Simulation summary

In experiments on Ru (hcp, P63/mmc), the work function is 4.52 eV (photoelectric). GGA-PBEsol predicts that the (6-1-50) surface of Ru in P63/mmc (unreconstructed, terrace ending in a close pair of planes, vicinal to (10-10), second lowest-energy edge termination in PBEsol, whose least coordinated atom is Ru with 5 neighbours) (remark: not checked against measurements) has a WF of 4.65 eV.
As measured, NiSi2 (Fm-3m) has a work function of 5.03 eV. RPBE//rev-vdW-DF2 gives a (311) slab of nickel disilicide in No. 225 (outer planes as cut: Si/Ni/Si/Si at depths of 0.0/0.4/0.8/1.6 Å) (remark: not checked against measurements) a WF of 4.77 eV.
rev-vdW-DF2 gives a (110) slab of hafnium monosilicide in No. 62 (outer planes as cut: Hf/Hf/Si/Si at depths of 0.0/0.5/0.9/1.2 Å, axes: 6.9 × 3.8 × 5.2 Å) (remark: not checked against measurements) a WF of 3.52 eV.
RPBE on rescaled PBEsol geometries gives the (5 5 -2) surface plane of tantalum metal in No. 229 (unreconstructed (110) vicinal) (remark: not checked against measurements) a WF of 4.08 eV.
Experiment gives the (110) surface of NiAl (Pm-3m) a work function of 4.8 eV (single crystal, (110) face). LDA on rescaled PBEsol geometries predicts that a (110) slab of nickel monoaluminide in No. 221 (non-reconstructed) (remark: not checked against measurements) has a WF of 4.99 eV.
GGA-PBEsol gives the (4 3 -1) surface plane of molybdenum disilicide (C11b structure, unreconstructed, vicinal to (110), lowest-energy edge termination in PBEsol at midway chemical potentials, whose least coordinated atom is Si with 5 neighbours, stoichiometric) (remark: not checked against measurements) a WF of 4.32 eV.
RPBE on rescaled PBEsol geometries gives a (110) slab of ruthenium aluminide in No. 221 (non-reconstructed) (remark: not checked against measurements) a WF of 4.58 eV.
Experimentally, Mo (Im-3m) has a work function of 4.53 eV (approximate, electrode metal). r2SCAN+rVV10 on rescaled PBEsol geometries predicts that the (433) surface of Mo in Im-3m (unreconstructed, vicinal to (211)) (remark: not checked against measurements) has a WF of 4.03 eV.
GGA-PBEsol predicts that the (5 -1 1) surface plane of copper in No. 225 (unreconstructed (100) vicinal) (remark: not checked against measurements) has a WF of 4.57 eV.
rev-vdW-DF2 predicts that the (111) surface of Rh2Si in Pnma (outer planes as cut: Rh/Rh/Rh/Rh at depths of 0.0/0.2/0.4/0.5 Å, axes: 5.5 × 3.9 × 7.4 Å) (remark: not checked against measurements) has a WF of 4.86 eV.
RPBE gives Co(0001) under 3% of biaxial tension a WF of 4.61 eV.
r2SCAN on r2SCAN+rVV10 geometries predicts that clean C54-TiSi2(001) (remark: the thin slab distorts; the surface is metastable, as it has a lower form) has a WF of 3.76 eV.
As measured, Al3Ta (phase not stated) has a work function of 3 eV (1500 K, approximate). r2SCAN+rVV10//rev-vdW-DF2 gives the (102) surface of Al3Ta in I4/mmm (axes: 3.8 × 3.8 × 8.6 Å) (remark: not checked against measurements) a WF of 4.28 eV.
r2SCAN meta-GGA gives cleavage through a sheet of S on Al sites in the (111) plane of Al in Fm-3m (3.63 S per nm² or 1 per 4 primitive cells of the plane, neutral cell, cut between atomic planes 2.30 Å apart, with S on the relaxed surface after cleaving) a WF (of the face with S) of 4.51 eV.
In the lab, NiSi (Pnma) shows a work function of 4.82 eV. rev-vdW-DF2 predicts that the (011) surface of NiSi in Pnma (outer planes as cut: Si2/Si2/Ni2/Ni2 at depths of 0.0/1.0/1.7/2.1 Å, axes: 5.2 × 3.4 × 5.6 Å) (remark: not checked against measurements; the surface reconstructs far from this termination) has a WF of 4.61 eV.
In the lab, Pt2Si (I4/mmm) shows a work function of 5.6 eV (approximate mid-value of reported values). optB88-vdW//rev-vdW-DF2 predicts that a (100) slab of diplatinum silicide in No. 139 (axes: 4.0 × 4.0 × 6.0 Å) (remark: not checked against measurements) has a WF of 5.43 eV.